DFT results

Within PET-OMAD-S (machine-learned potential), GaAlN2 (space group P3m1) (at 12 GPa) is found to have a V/N of 10 Å³ per atom.
Within PET-OMat-S (machine-learned potential), cubic sodium sulfide (Na$_2$S) (space group Fm$\bar{3}$m, cubic) (remark: without LO-TO splitting) is found to have a highest Γ-point phonon frequency of 190 1/cm.
Within PBE, Al3AsSb2 (space group P3m1) is found to have a V/N of 28 Å³ per atom.
Within PET-OMat-S (machine-learned potential), rhombohedral RuAl$_5$ (space group R$\bar{3}$c, rhombohedral) is found to have a bulk modulus B of 110 GPa.
InGa4Al3N8 (space group Cm) (+3% uniaxial strain along [001]) was studied in PBE (remark: doubtful), where its direction-averaged hole mass m$_h$ (harmonic mean) equals 0.628 mₑ.
tetragonal IrNi (space group P4/mmm, tetragonal) was studied in PBEsol, where its elastic stiffness c13 equals 249.8 GPa, its elastic stiffness c33 equals 376.5 GPa, its elastic stiffness c44 equals 205.0 GPa, its ν$_{VRH}$ equals 0.297, its longitudinal sound velocity v$_l$ (polycrystalline) equals 5.450 km/s and its polycrystalline shear wave velocity equals 2.930 km/s.
Within PBE, Ba2HfZrTe6 (space group P-3m1) is found to have a density of 6.237 g/cm³, a nearest-neighbor distance averaged over all atoms of 3.090 Å, a lattice parameter a of 7.794 Å, a lattice constant c of 6.630 Å and an average distance from the Te site to its 2 nearest neighbors of 2.896 Å.
cubic TiGeO$_4$ (space group F$\bar{4}$3m, cubic) (under 6 GPa) was studied in BLYP (remark: without LO-TO splitting), where its highest Γ-point phonon frequency equals 1072 1/cm.
NaScO2 (space group I41/amd) was studied in PBE, where its V/N equals 12 Å³ per atom. Measurements on NaScO2 (R-3m) find a volume of 11.77 Å³/atom (diffraction).
trigonal CdZn$_3$O$_4$ (space group P3m1, trigonal) was studied in HSE03, where its calculated band gap E$_g$ equals 1.5 eV. In experiments on CdZn3O4 (alloy, P63mc), the band gap is 2.46 eV (film, near-band-edge luminescence).
H12CuSnN2O6 (space group P-1) (-1.5% biaxial strain in the (100) plane) was studied in rev-vdW-DF2 (remark: doubtful), where its m$_e$* equals 3.27 mₑ.
Within LDA, monoclinic Ni$_4$Hg$_3$Sn$_3$ (space group P2/m, monoclinic) ((001)-plane biaxial strain: -1.5%) is found to have a V/N of 17 Å³ per atom.
Within LDA, antifluorite sodium selenide is found to have a density of 2.816 g/cm³, a nearest-neighbor distance averaged over all atoms of 2.882 Å, a lattice parameter a of 6.655 Å and an average distance from the Na site to its 4 nearest neighbors of 2.882 Å. In the lab, Na2Se (Fm-3m) shows a density of 2.62 g/cm³ (298 K) and a = 6.81 Å (fluorite, X-ray diffraction).
Li6BiSbO8 (space group P2) was studied in PBE (remark: doubtful), where its direction-averaged hole mass m$_h$ (harmonic mean) equals 1.998 mₑ.
Within PET-OMAD-S (machine-learned potential), rhombohedral Au$_2$Cl$_3$ (space group R$\bar{3}$c, rhombohedral) is found to have an E$_f$ of 0.0 eV/atom.
NiAs-type AuSn ((11$\bar{2}$0)-plane biaxial strain: -1.5%) was studied in PBEsol, where its frequency of the lowest Γ-point optical mode (negative values denote imaginary frequencies) equals 51.82 1/cm.
Within PBEsol, tetragonal FeMn$_3$Zn$_4$ (space group P4/mmm, tetragonal) is found to have a net spin moment of 1.3 μ_B/atom.
rhombohedral In$_5$P$_3$As$_2$ (space group R3m, rhombohedral) was studied in AM05 (remark: doubtful: it includes the strain energy of another functional's geometry), where its E$_f$ equals -0.2 eV/atom.
tetragonal Fe$_4$VC$_2$P (space group I4/mcm, tetragonal) was studied in PBE, where its net spin moment equals 0.5 μ_B/atom.
orthorhombic MgZnO$_2$ (space group Pmn2$_1$, orthorhombic) (uniaxial ε_[010] = -3%, ε$_⊥$ = 0) was studied in HSE06@PBE, where its calculated E$_g$^dir equals 3.648 eV. Experimentally, MgZnO2 (alloy, P63mc) has a band gap of 4.5 eV (film).
Within PBE, orthorhombic Al$_5$P$_3$As$_2$ (space group Imm2, orthorhombic) (remark: doubtful: it includes the strain energy of another functional's geometry) is found to have an E$_f$ of -0.6 eV/atom.
orthorhombic TiFeO$_3$ (space group Cmcm, orthorhombic) was studied in PBE (remark: doubtful: it includes the strain energy of another functional's geometry), where its E$_f$ equals -2.1 eV/atom. In experiments on TiFeO3 (ilmenite, R-3), the formation enthalpy is -288.5 kcal/mol.
B2 IrAl was studied in r2SCAN+rVV10, where its ⟨v$_F$⟩ equals 4.252 10⁵ m/s, its G$_{Hill}$ equals 113.1 GPa, its polycrystalline Young's modulus (Hill) equals 295.9 GPa, its elastic stiffness c11 equals 359.0 GPa, its elastic stiffness c12 equals 206.0 GPa and its elastic stiffness c44 equals 147.0 GPa.
Within PET-OMat-S (machine-learned potential), SnGe4Pb (space group P3m1) (remark: without LO-TO splitting) is found to have a highest Γ-point phonon frequency of 239 1/cm.
tetragonal Cd$_2$SeTe (space group P$\bar{4}$m2, tetragonal) was studied in PBE+D3(BJ), where its V/N equals 31 Å³ per atom.
rhombohedral KLiTa$_2$O$_6$ (space group R3, rhombohedral) ((0001)-plane biaxial strain: -2.4%) was studied in rev-vdW-DF2 (remark: doubtful), where its direction-averaged hole mass m$_h$ (harmonic mean) equals 2.241 mₑ.
Within PBEsol, delta-titanium nitride (remark: without LO-TO splitting) is found to have a highest Γ-point phonon frequency of 537 1/cm.
cubic Pt$_2$Hg$_2$O$_7$ (space group Fd$\bar{3}$m, cubic) (uniaxial strain ε = +1% along [001]) was studied in PBE, where its density equals 10.84 g/cm³, its nearest-neighbor distance averaged over all atoms equals 2.062 Å, its shortest Pt–X distance (X in the first shell) equals 1.991 Å, its maximum first-shell Pt–neighbour separation r$_{max}$ equals 2.000 Å and its average Poisson strain equals -0.317 %.
Cu2PbGeS4 (space group I-4) was studied in r2SCAN, where its lattice parameter a equals 5.534 Å, its lattice constant c equals 11.36 Å, its density equals 5.108 g/cm³, its nearest-neighbor distance averaged over all atoms equals 2.352 Å, its shortest Cu–X distance (X in the first shell) equals 2.324 Å and its maximum first-shell Cu–neighbour separation r$_{max}$ equals 2.372 Å.
monoclinic Cu$_6$Al$_5$ (space group C2/c, monoclinic) ((001)-plane biaxial strain: +2%) was studied in PET-OMAD-S (machine-learned potential), where its strain energy equals 3.927 meV/atom and its average in-plane stress (σ$_{xx}$ + σ$_{yy}$)/2 (tensile > 0) equals 2.067 GPa.
Within EAM (force field), trigonal CuAl$_5$ (space group P$\bar{3}$m1, trigonal) (uniaxial ε_[0001] = -4.5%, ε$_⊥$ = 0) is found to have a frequency of the lowest Γ-point optical mode (negative values denote imaginary frequencies) of 29.68 1/cm.
Within TPSS, half-Heusler IrMnSb (space group F-43m) (+2.4% uniaxial strain along [001], other dimensions held) is found to have a net spin moment of 1.0 μ_B/atom. As measured, unstrained IrMnSb (C1_b half-Heusler, F-43m) has a saturation moment per atom of 1.27 μB.